According to GGA-PBEsol, NaCl-type rubidium iodide has a P-wave velocity of 2.23 km/s, a transverse speed of sound of 1.21 km/s and a characteristic Debye temperature Θ of 103 K. Experiment gives it a longitudinal speed of sound of 2.245 km/s (298 K), a transverse speed of sound of 1.198 km/s (298 K) and a Debye temperature of 103 K (0 K).